Computed values

According to PBE+D3(BJ)-ATM, MoSi2-type AlAu₂ has an electronic density of states near the Fermi level (within about 0.2 eV) of 0.237 states/eV per atom and a mean Fermi velocity ⟨v_F⟩ of 11.60 10⁵ m/s.
At the GGA-PBEsol level, Sr2BiNbO6 in P4/mmm (remark: without LO-TO splitting) shows an ω_max(Γ) of 727 cm-1.
At the MACE-MPA-0 (machine-learned potential) level, Au₂NiPdSn₄ in P-3m1 (-1.2% (0001) biaxial strain) shows a strain energy of 2.801 meV/atom and an average of the two in-plane principal stresses (tension taken as positive) of -1.762 GPa.
According to RPBE, ordered CuIn₀.₅Al₀.₅O₂ in P-3m1 (+0.8% (0001) biaxial strain) has a calculated energy band gap of 0.79 eV.
At the GGA-PBEsol level, CaMgS₂ in R-3m (in the SrMgS₂ lattice) shows an arithmetic mean of the Voigt and Reuss shear moduli of 32.35 GPa, a Young's modulus (Voigt–Reuss–Hill average) of 78.62 GPa, a C11 of 90.90 GPa, a C12 of 26.48 GPa and a C13 of 20.24 GPa.
At the MACE-MPA-0 (machine-learned potential) level, AsCdPd₅ in P4/mmm (-1.5% strain applied along the [001] axis) shows a strain energy of 1.350 meV/atom and a uniaxial normal stress (compression negative) of -1.718 GPa.
According to HSE06@PBE, Hf₅N₈Si in F-43m has a calculated energy band gap of 2.23 eV.
At the GGA-PBE level, Cr₄Si₅Ti₂ in Ibam shows a maximum spin magnetic moment on a single atom of 0.000 μB.
At the GGA-PBE level, Fe₃Ni₂Rh in P3m1 (remark: doubtful: it includes the strain energy of another functional's geometry) shows an E_f of 0.00 eV/atom.
According to BLYP, InGaZnO4 in R3m has an atomic volume of 12.6 Å³ per atom.
According to PET-MAD-S 1.6+D3(BJ) (machine-learned potential), cadmium metaarsenate in P-31m (-0.75% (0001) biaxial strain) has an atomic volume of 10.9 Å³ per atom. Experimentally, unstrained CdAs2O6 (P-31m) has a volume of 10.91 Å³/atom (293 K, diffraction).
According to MACE-MPA-0 (machine-learned potential), GeSiTi in C2/c ([001] axis strained by +2%, remaining dimensions unchanged) has a strain energy of 5.746 meV/atom and a uniaxial normal stress (compression negative) of 5.972 GPa.
According to GLLB-SC, TiSiC2 in R3m (+1.6% uniaxial strain along [11-20], other dimensions held) (remark: doubtful: the k-points may have missed a band edge, or a crossing of bands) has an electron band mass of 1.11 mₑ.
At the GGA-PBE level, ordered HfSn₀.₂₅Ge₀.₂₅Si₀.₅O₄ in P-4m2 (+0.8% strain applied along the [001] axis) shows a calculated minimum direct band gap of 3.731 eV.
According to PBE+D3(BJ), MoS₄Sn in P-6m2 (+1.5% (0001) biaxial strain) has a strain component in the direction normal to (0001) of -0.651 %.
According to CHGNet 0.3.0+D3(BJ) (machine-learned potential), diantimony tritelluride in R-3m (-1% (0001) biaxial strain) (remark: without LO-TO splitting) has an ω_max(Γ) of 127 cm-1. As measured, unstrained Sb2Te3 (rhombohedral, R-3m) has a highest zone-centre phonon of 165 cm⁻¹ (Raman spectroscopy).